Crystal & Space group & System & measured & Method & Remark & Result \\
\hline
Co$_{7}$Al & Fm$\bar{3}$m, No. 225 & +1.5% equibiaxial strain in (001) & - & PBEsol+DMFT & - & long-time d-shell moment in the paramagnet (maximum over sites) 0.636 μB; maximum instantaneous local moment of a d shell 1.617 μB; effective mass enhancement 1.938 \\
RuCo$_{3}$Pt$_{2}$Ni$_{2}$ & P$\bar{4}$m2, No. 115 & under 4 GPa & - & DFT-PBEsol & - & density of states within about 0.2 eV of the Fermi energy 1.353 states/eV per atom; spin polarisation of the electronic states near the Fermi level -28.68 %; maximum site-projected spin moment 1.670 μB \\
C5H5FBrN & P21/m & - & - & r2SCAN+D4 & - & enthalpy of formation -0.32 eV per atom \\
lanthanum zirconate & P2$_{1}$, No. 4 & - & - & hybrid DFT (HSE06) & - & computed electronic band gap 5.54 eV \\
MnNiSi$_{4}$ & P4/mmm, No. 123 & - & - & RPA@PBEsol & doubtful: it includes the strain energy of another functional's geometry & enthalpy of formation -0.19 eV per atom \\
hexagonal diamond silicon & P6$_{3}$/mmc, No. 194 & - & Si (Fd-3m): volume 20.02 Å³/atom (300 K, diffraction) & SCC-DFTB (tight binding) & - & volume 20.4 Å³/atom \\
silicon tetrachloride & I$\bar{4}$3m, No. 217 & under 1.5 GPa & - & TASK & - & computed electronic band gap 7.78 eV \\
MgCN2 & R-3m & -1.5% biaxial strain in the (11-20) plane & - & M06-SX & - & computed electronic band gap 5.79 eV \\
Nb2TiMo & P4/mmm & on the lattice of Nb2WMo & - & DFT-PBEsol & - & computed electronic band gap 0.00 eV \\
K$_{2}$BaCd$_{2}$S$_{4}$ & C2/m, No. 12 & - & - & PET-MAD-S 1.6 (machine-learned potential) & - & enthalpy of formation -1.39 eV per atom \\
Pd6Pt & C2/m & - & - & DFT (r2SCAN) & - & incompressibility 198 GPa \\
Sc$_{3}$NiZn$_{2}$ & P$\bar{3}$m1, No. 164 & under 12 GPa & - & hybrid DFT (HSE06) & doubtful: the run may have ended in a false, metastable or unconverged electronic or spin state & density of states within about 0.2 eV of the Fermi energy 0.460 states/eV per atom \\
AgH$_{4}$WNO$_{4}$ & I$\bar{4}$, No. 82 & - & - & r2SCAN+D3(BJ) & - & computed electronic band gap 3.18 eV \\
Y$_{2}$S$_{2}$Te & I4/mmm, No. 139 & at the lattice parameters of Pr$_{2}$S$_{2}$Te & - & hybrid DFT (HSE06) & - & computed minimum vertical band gap 1.819 eV \\
Sr$_{2}$CoO$_{2}$ClI & I4mm, No. 107 & - & - & DFT-PBEsol & - & enthalpy of formation -2.00 eV per atom \\
MnAu$_{5}$ & Cmmm, No. 65 & - & - & hybrid DFT (HSE06) & - & volume 17.4 Å³/atom \\
CaSnS$_{2}$ & P4/nmm, No. 129 & initialized as orthorhombic Pmn2_1 & - & DFT (r2SCAN) & - & volume 24.1 Å³/atom \\
NbW5Mo & Fmm2 & - & - & PET-MAD-S 1.6 (machine-learned potential) & - & lowest ω$_{opt}$(Γ) (< 0 if imaginary) 48.11 1/cm \\
Co$_{2}$NiIn$_{3}$ & I4/mmm, No. 139 & ordering with I4/mmm symmetry, 56% of pairs unlike & - & DFT (r2SCAN) & doubtful: it includes the strain energy of another functional's geometry & relative energy E$_{rel}$ (reference: P4/mmm ordering) -8.405 meV/atom \\
ScGaBr$_{6}$ & Fm$\bar{3}$m, No. 225 & at the lattice parameters of YGaBr$_{6}$ & - & DFT (r2SCAN) & doubtful & hole conductivity effective mass (directional harmonic mean) 1.173 mₑ \\
WMoS$_{3}$Se & - & sheet, -2% in-plane uniaxial strain perpendicular to the shortest lattice vector & - & WC & doubtful & E$_{vac}$ − E$_{VBM}$ 5.88 eV \\
C14 ZrMn$_{2}$ & P6$_{3}$/mmc, No. 194 & ferromagnetic configuration & - & rev-vdW-DF2 & - & computed electronic band gap 0.00 eV \\
Ta$_{2}$Mn$_{2}$Cr$_{3}$Ru & Pmmm, No. 47 & - & - & DFT-PBEsol & doubtful & enthalpy of formation 0.03 eV per atom \\
Ti$_{2}$SnPtS$_{8}$ & P3m1, No. 156 & -0.8% equibiaxial strain in (0001) & - & r2SCAN+rVV10 & - & volume 20.1 Å³/atom \\